Computed values

Task: estimate the r2SCAN result for cubic FeV [No. 221] (-3% biaxial strain in the (001) plane) (remark: doubtful; without LO-TO splitting).
Answer: top optical phonon 229 cm⁻¹

Q: What does PBEsol give for monoclinic KNa2PO3S [No. 8] (-1.5% biaxial strain in the (001) plane) (remark: without LO-TO splitting)?
A: The top optical phonon is 1031 cm⁻¹.

Q: What does PBEsol give for Zn2SiO4-III [No. 62] (remark: without LO-TO splitting)?
A: The top optical phonon is 998 cm⁻¹.

Task: estimate the LDA result for cubic SrAl2Y [No. 225] (remark: without LO-TO splitting).
Answer: top optical phonon 217 cm⁻¹

Q: What does PET-OMAD-S (machine-learned potential) give for rhombohedral In2Ga3As4Sb [No. 160] (-2% biaxial strain in the (0001) plane) (remark: without LO-TO splitting)?
A: The top optical phonon is 253 cm⁻¹.

Task: estimate the r²SCAN+rVV10 result for trigonal Ge3S4Te2 [No. 156] (remark: without LO-TO splitting).
Answer: top optical phonon 391 cm⁻¹

Q: What does PBEsol give for Pb5Se4Te [R-3m] (+2% biaxial strain in the (0001) plane, other dimensions held) (remark: without LO-TO splitting)?
A: The top optical phonon is 136 cm⁻¹.

Q: What does PET-MAD-S 1.6 (machine-learned potential) give for hexagonal FrCdCl3 [No. 194] (remark: without LO-TO splitting)?
A: The top optical phonon is 250 cm⁻¹.

Q: What does r2SCAN give for B-type Sc2O3 (remark: without LO-TO splitting)?
A: The top optical phonon is 686 cm⁻¹.
In the lab, Sc2O3 (Ia-3) shows a highest zone-centre phonon of 669 cm⁻¹ (powder, Raman).

Q: What does PET-OMAD-S+D3(BJ) (machine-learned potential) give for trigonal YAgTe2 [No. 164] (remark: without LO-TO splitting)?
A: The top optical phonon is 192 cm⁻¹.

Task: estimate the HSE06 result for Mg2RuGa3 [R-3m] (-3% biaxial strain in the (0001) plane) (remark: without LO-TO splitting).
Answer: top optical phonon 343 cm⁻¹

Q: What does Stillinger-Weber (force field) give for monoclinic CdHgZnTe3 [No. 8] (remark: without LO-TO splitting)?
A: The top optical phonon is 259 cm⁻¹.

Q: What does PBEsol give for orthorhombic AuBiOTe [No. 67] (at 4.5 GPa) (remark: without LO-TO splitting)?
A: The top optical phonon is 394 cm⁻¹.

Q: What does PET-OMat-S (machine-learned potential) give for Ba2MgInAu4Zn4 [C2/m] (remark: without LO-TO splitting)?
A: The top optical phonon is 198 cm⁻¹.

Task: estimate the SevenNet-0 (machine-learned potential) result for tetragonal TlPO4 [No. 82] (remark: doubtful: it relaxed to a cell whose proportions differ from the given one's by over 8%; without LO-TO splitting).
Answer: top optical phonon 881 cm⁻¹

Task: estimate the SevenNet-0 (machine-learned potential) result for monoclinic Ge2BiSbSe5 [No. 8] (remark: without LO-TO splitting).
Answer: top optical phonon 175 cm⁻¹